Within r²SCAN+rVV10, Y2MgNi2 (space group P4/mbm) is found to have an E_form of -0.30 eV per atom.

Within r2SCAN meta-GGA, GdFeSi (space group P4/nmm) is found to have an E_form of -0.52 eV per atom.

Ta4NiP (space group P4/nbm, no. 125) (spin-paired calculation) was studied in r²SCAN+rVV10, where its E_form equals -0.65 eV per atom.

MnCoSb (space group P42/mmc) was studied in r2SCAN meta-GGA, where its E_form equals -0.09 eV per atom.

Within r²SCAN+U, La4Mn2PdRhO12 (space group P-1, no. 2) is found to have an E_form of -2.67 eV per atom.

Within DFT (PBE), Pb2(BF4)F3 (space group Fdd2, no. 43) is found to have an E_form of -2.55 eV per atom.

brownmillerite-type Ca2MnFeO5 was studied in r²SCAN+U, where its E_form equals -2.55 eV per atom.

Sr3CdCl8 (space group R-3m, no. 166) was studied in vdW-DF3-opt2, where its E_form equals -2.27 eV per atom.

In experiments on Li2Ca (P63/mmc), the formation enthalpy is -8.1 kJ/mol (by solution calorimetry). Within r2SCAN meta-GGA, Li2Ca (space group P6222) is found to have an E_form of 0.06 eV per atom.

Within r2SCAN meta-GGA, La2AuIn (space group Fm-3m, no. 225) is found to have an E_form of -0.68 eV per atom.

Experiment gives PbO2 (plattnerite, P42/mnm) a formation enthalpy of -277.4 kJ/mol (298.15 K). Within r2SCAN meta-GGA, PbO2 (space group Pnma, no. 62) is found to have an E_form of -0.90 eV per atom.

GdBiI5Br (space group P-1, no. 2) was studied in r²SCAN+rVV10, where its E_form equals -1.11 eV per atom.

Within DFT (PBE), Rb3BiO4 (space group P-421c) is found to have an E_form of -1.22 eV per atom.

Within DFT (PBE), Li4BeN2 (space group Pnnm, no. 58) is found to have an E_form of -0.54 eV per atom.

LuBi3O4Se2 (space group Cm, no. 8) was studied in HSE06+D3, where its E_form equals -1.57 eV per atom.

Nb2CO2 (space group R-3m, no. 166) was studied in r²SCAN+rVV10, where its E_form equals -1.83 eV per atom.

BaTm2S4 (space group Pnma, no. 62) was studied in HSE06 hybrid DFT, where its E_form equals -2.38 eV per atom.

Within r2SCAN meta-GGA, KGe (space group C2/c, no. 15) is found to have an E_form of -0.29 eV per atom.

Within r2SCAN meta-GGA, Y2Os3Al (space group R-3m, no. 166) is found to have an E_form of -0.41 eV per atom.

Within r2SCAN meta-GGA, LiMg3Pt2As (space group Cmme, no. 67) is found to have an E_form of -0.72 eV per atom.

Within r2SCAN meta-GGA, Rh3Pb2Bi (space group P-62m) is found to have an E_form of -0.11 eV per atom.

ZrTiSe2 (space group P21/m, no. 11) was studied in r2SCAN meta-GGA, where its E_form equals -1.36 eV per atom.

Within r2SCAN meta-GGA, La2SnS5 (space group Pbam, no. 55) is found to have an E_form of -1.79 eV per atom.

YTh2H6 (space group I4/mmm, no. 139) was studied in r²SCAN+rVV10, where its E_form equals -0.67 eV per atom.